Simulation summary

At the PW91 level, ordered Sr₀.₅Ca₀.₅TiO₃ (P4/mmm) (remark: doubtful) shows a harmonic mean of the directional hole effective masses of 1.098 m0. At the r2SCAN level, CSi₄ (Cm) (+0.5% biaxial strain in the (0001) plane) shows a cell volume per atom of 16 Å^3/atom. At the GFN1-xTB (tight binding) level, MoNbS₃Se (P3m1) (remark: doubtful: it relaxed to a cell whose proportions differ from the given one's by over 8%) shows a cell volume per atom of 17 Å^3/atom. At the TPSS level, Pb2SnHfO6 (R3m) shows a calculated VBM–CBM gap of 3.0 eV. According to PBE+D3(BJ), zinc metagermanate (C2/c) (+2.4% uniaxial strain along [001]) (remark: doubtful) has a harmonic mean of the directional hole effective masses of 5.153 m0. According to r2SCAN, a sheet of GaSe (+2.4% biaxial strain in its plane) has an energy difference ΔE with respect to the unstrained lattice of 10.28 meV per atom and a mean in-plane 2D stress (positive = tensile) of 2.255 N/m. At the PBE level, Co₂Ni₃Si₁₀ (R-3m) shows an electronic density of states near the Fermi level (within about 0.4 eV) of 0.216 states/eV per atom. At the PBEsol level, Cr₂Tl (I4/mmm) (+3% biaxial strain in the (001) plane, other dimensions held) shows an electronic density of states near the Fermi level (within about 0.2 eV) of 1.032 states/eV per atom, a Fermi velocity averaged over the Fermi surface of 2.814 10⁵ m/s, an energy difference ΔE with respect to the unstrained lattice of 30.03 meV per atom and a half-trace of the in-plane stress tensor (compression negative) of 10.14 GPa. According to PBE, beta-silicon carbide (+0.5% biaxial strain in the (001) plane) has a frequency of the lowest Γ-point optical mode (negative values denote imaginary frequencies) of 768.5 cm⁻¹, a mean high-frequency relative permittivity of 7.023, a long-wavelength index of refraction (isotropic average) of 2.650 and an extraordinary minus ordinary refractive index of -0.006. Experimentally, unstrained SiC (3C, F-43m) has an electronic permittivity of 6.52. Experimentally, unstrained SiC (moissanite, P63mc) has a size of the birefringence of 0.043 (synthetic). Experimentally, unstrained SiC (β, F-43m) has a refractive index of 2.647 (at 589 nm). At the MACE-MPA-0 (machine-learned potential) level, O₂SnZn (R-3m) shows an enthalpy of formation of -1.1 eV atom⁻¹. According to PBEsol, indium niobate (P-4m2) has a harmonic mean of the directional hole effective masses of 1.555 m0. At the optB88-vdW level, NbSTe (P-6m2) shows an electronic density of states near the Fermi level (within about 0.2 eV) of 1.158 states/eV per atom. According to PBEsol, ordered Cd₀.₂₅Mg₀.₇₅S₀.₆₂₅Se₀.₃₇₅ (P3m1) has a calculated density of 3.271 g cm⁻³, an average nearest-neighbour interatomic distance of 2.483 Å, a length of lattice vector a of 4.109 Å, a c lattice constant of 26.66 Å and an avg. NN distance at the Mg site (4 neighbors) of 2.492 Å. According to MEAM (force field), titanium aluminide (P-6m2) (+3% biaxial strain in the (0001) plane, other dimensions held) has an energy difference ΔE with respect to the unstrained lattice of 21.15 meV per atom and a half-trace of the in-plane stress tensor (compression negative) of 6.317 GPa. At the PBE level, NbC (P-6m2) (on the lattice of NbN) shows a frequency of the lowest Γ-point optical mode (negative values denote imaginary frequencies) of 521.6 cm⁻¹. At the LDA level, C₄MoNbTa₂ (Pmm2) (at 5 GPa) shows a cell volume per atom of 11 Å^3/atom. At the PET-MAD-S 1.6 (machine-learned potential) level, ordered Mg₀.₅Zn₀.₅Se (R3m) (+0.75% biaxial strain in the (0001) plane) shows a frequency of the lowest Γ-point optical mode (negative values denote imaginary frequencies) of 56.61 cm⁻¹. According to MACE-MPA-0 (machine-learned potential), InO₄PdY (I4mm) (remark: without LO-TO splitting) has a highest Γ-point phonon frequency of 651 cm⁻¹. According to PBE+D3(BJ), PtSn₂ (P-3m1) has a cell volume per atom of 23 Å^3/atom. As measured, PtSn2 (Fm-3m) has a volume of 22.19 Å³/atom (diffraction). According to LDA, ordered Ba₀.₅Ca₀.₅HfO₃ (I4mm) (remark: without LO-TO splitting) has a highest Γ-point phonon frequency of 853 cm⁻¹. At the PET-MAD-S 1.6 (machine-learned potential) level, GeP₄Si₂Zn (I-4) (remark: doubtful: it relaxed to a cell whose proportions differ from the given one's by over 8%) shows an enthalpy of formation of -0.1 eV atom⁻¹. At the revTPSS level, ordered W₀.₅Mo₀.₅N (Pmm2) (+1% uniaxial strain along [100]) shows a calculated VBM–CBM gap of 0.0 eV. At the PBEsol level, Co₄Fe₇Ni₃ (P4/mmm) (-2.25% uniaxial strain along [001]) shows an electronic density of states near the Fermi level (within about 0.4 eV) of 1.026 states/eV per atom, a near-EF spin polarization of -64.83 %, a maximum spin magnetic moment on a single atom of 2.720 μ_B and a uniaxial tensile stress (negative in compression) of -1.891 GPa. According to LDA, InGaS2 (P-3m1) (on the lattice of InGaSe2) (remark: doubtful: the gap is so narrow that the bands may be inverted) has a CBM effective mass of 0.12 m0.